| formula | space group | functional | cell volume per atom [Å³/atom] | measured |
|---|---|---|---|---|
| hexagonal MgB₂ | - | PBE | 9.6 | volume 9.68 Å³/atom (diffraction) |
| rhombohedral CuCo₅O₈ | R3̄m, #166 | PBE+U | 9.8 | - |